Calculated properties

According to DFT (r2SCAN), Cu$_{2}$Pt$_{5}$Sn in #55 has a formation energy of -0.3 eV/atom.
At the DFT (r2SCAN) level, NbMnB3 in Cmcm shows a formation energy of -0.6 eV/atom.
At the DFT (r2SCAN) level, YRe2SiC in Cmcm shows a formation energy of -0.5 eV/atom.
According to DFT (r2SCAN), CMgSc$_{2}$ in #166 (no spin) has a formation energy of -0.4 eV/atom.
According to r²SCAN+rVV10, AsBeNa in #194 has a formation energy of -0.5 eV/atom.
According to DFT (r2SCAN), YZn$_{5}$ in #191 has a formation energy of -0.3 eV/atom.
At the r²SCAN+rVV10 level, Ga$_{2}$Y$_{2}$Zn$_{15}$ in #166 shows a formation energy of -0.3 eV/atom.
According to DFT (r2SCAN), Ti2VC3 in Immm has a formation energy of -0.8 eV/atom.
According to r²SCAN+rVV10, FeB-type zirconium monogermanide has a formation energy of -0.9 eV/atom.
At the r²SCAN+D4 level, Ga2Se5 in C2/m shows a formation energy of -0.5 eV/atom.
At the r²SCAN+rVV10 level, EuPd3B in Pm-3m shows a formation energy of -0.5 eV/atom.
At the r²SCAN+rVV10 level, Ge$_{3}$Se$_{4}$ in #19 shows a formation energy of -0.2 eV/atom.
According to DFT (r2SCAN), La2Sc2Si2O in I4/mmm has a formation energy of -1.6 eV/atom.
At the DFT (r2SCAN) level, B$_{16}$Nb$_{15}$Pb in #35 shows a formation energy of -0.7 eV/atom.
According to DFT (r2SCAN), GeMn$_{3}$ in #63 has a formation energy of -0.1 eV/atom.
At the r²SCAN+U level, RbCrF4 in C2/c shows a formation energy of -3.1 eV/atom.
Measurements on CuTi2 (I4/mmm) find a formation enthalpy of -24.6 kJ/mol, or -0.08499 eV/atom (calorimetry). At the r²SCAN+rVV10 level, CuTi$_{2}$ in #139 shows a formation energy of -0.1 eV/atom.
According to DFT (r2SCAN), BaCu$_{2}$Pd$_{3}$ in #191 has a formation energy of -0.4 eV/atom.
At the r²SCAN0 level, Ca$_{23}$CrHf$_{4}$O$_{32}$ in #10 shows a formation energy of -3.3 eV/atom.
According to r²SCAN+rVV10, In$_{3}$SeTe$_{2}$ in #139 has a formation energy of -0.4 eV/atom.
At the r²SCAN+rVV10 level, Y5Al3C4 in P4/mbm shows a formation energy of -0.5 eV/atom.
According to hybrid DFT (HSE06), Al$_{2}$CaGe$_{2}$O$_{8}$ in #147 has a formation energy of -2.5 eV/atom.
At the DFT (r2SCAN) level, CoGa$_{3}$Lu$_{2}$ in #164 shows a formation energy of -0.6 eV/atom.
In experiments on SrTiO3 (Pm-3m), the formation enthalpy is -1671 kJ/mol (298 K, Kubaschewski's thermochemical tables). At the r²SCAN+U+rVV10 level, cubic perovskite STO shows a formation energy of -3.5 eV/atom.